Benchmark for C12H12F12 (P-1)

Volume. Measurements give 10.16 Å³/atom (293 K, diffraction). Calculations give 9.05 Å³/atom with r2SCAN+rVV10, 8.566 Å³/atom with LDA and 9.225 Å³/atom with rVV10.